Relaxed structures from a DFT study of Br on P's site in AlP (F-43m)

They can include metastable forms and reference structures, such as a clean host or a free molecule. Learned potentials proposed many of the starting structures, and made any amorphous part.

A periodic cell (Al27BrP26, charge +1, net moment 1 μB), relaxed in DD-RSH-CAM:
54
Lattice="-8.2175 0 8.2175 0 8.2175 8.2175 -8.2175 8.2175 0" pbc="T T T"
Al -2.738 5.465 2.746
Al -0.197 2.927 2.917
Al -5.284 8.012 2.931
P -4.109 4.099 4.105
P -6.877 6.823 4.124
P -9.598 9.562 4.109
Al -5.465 5.465 5.478
Al -0.018 5.465 5.466
Al -8.218 8.221 5.494
Al -2.743 8.185 5.47
Al -10.959 10.946 5.473
Al -5.484 10.949 5.499
P -6.894 4.123 6.821
P -4.117 6.845 6.848
P -9.601 6.854 6.831
P -12.324 9.561 6.831
P -6.851 9.584 6.849
P -9.592 12.318 6.839
Al -5.296 2.927 8.019
Al -0.208 8.012 8.006
Al -8.227 5.502 8.205
Al -2.746 5.465 8.199
Al -10.941 8.22 8.214
Al -5.481 8.211 8.212
Al -8.227 10.947 8.207
Al -2.772 10.95 8.208
Al -5.49 13.667 8.217
P -9.609 4.123 9.537
P -12.311 6.823 9.555
P -6.852 6.848 9.579
Br -15.069 9.529 9.58
P -9.585 9.583 9.58
P -4.119 9.585 9.578
P -12.316 12.338 9.614
P -6.852 12.309 9.58
P -9.61 15.043 9.605
Al -8.221 8.211 10.947
Al -2.764 8.221 10.945
Al -10.936 10.947 10.947
Al -8.214 13.667 10.942
Al -5.479 5.499 10.952
Al -5.477 10.947 10.954
P -9.584 6.846 12.311
P -12.31 9.615 12.342
P -6.855 9.585 12.31
P -15.036 12.337 12.334
P -9.594 12.334 12.313
P -12.323 15.069 12.324
Al -5.486 8.221 13.664
Al -8.223 10.952 13.656
Al -10.962 13.692 13.688
P -9.614 9.62 15.031
P -15.045 15.042 15.036
P -12.334 12.333 15.058

A periodic cell (Al27BrP26), relaxed in DD-RSH-CAM:
54
Lattice="-8.2175 0 8.2175 0 8.2175 8.2175 -8.2175 8.2175 0" pbc="T T T"
Al -5.475 2.74 2.738
Al -0.11 2.898 2.877
Al -5.306 8.096 2.91
P -4.104 4.115 4.111
P -6.868 6.847 4.101
P -9.583 9.582 4.098
Al -5.471 5.49 5.485
Al -0.032 5.514 5.52
Al -8.208 8.232 5.495
Al -5.467 10.948 5.488
Al -10.948 10.951 5.481
Al -2.648 8.142 5.561
P -6.873 4.116 6.824
P -9.587 6.853 6.843
P -12.331 9.584 6.848
P -9.595 12.315 6.843
P -4.137 6.846 6.867
P -6.843 9.597 6.853
Al -0.645 7.564 7.568
Al -5.343 2.896 8.102
Al -8.213 5.493 8.22
Al -2.695 5.518 8.189
Al -10.938 8.231 8.222
Al -5.489 8.211 8.215
Al -2.758 10.949 8.209
Al -8.23 10.956 8.202
Al -5.497 13.683 8.201
P -9.604 4.115 9.563
P -12.332 6.847 9.565
P -6.849 6.854 9.586
Br -15.048 9.57 9.603
P -9.584 9.6 9.585
P -4.121 9.592 9.582
P -12.304 12.342 9.61
P -6.852 12.321 9.578
P -9.628 15.06 9.657
Al -8.22 8.216 10.94
Al -8.229 13.681 10.935
Al -10.947 5.489 10.961
Al -5.475 5.483 10.951
Al -2.766 8.225 10.96
Al -10.946 10.946 10.967
P -9.561 6.845 12.29
P -6.848 9.59 12.309
P -15.034 12.35 12.346
P -9.581 12.333 12.32
P -12.319 15.069 12.332
P -12.261 9.582 12.393
Al -5.47 8.226 13.666
Al -8.225 10.947 13.669
Al -10.955 13.689 13.694
P -14.994 15.057 15.014
P -9.586 9.673 15.061
P -12.328 12.333 15.069
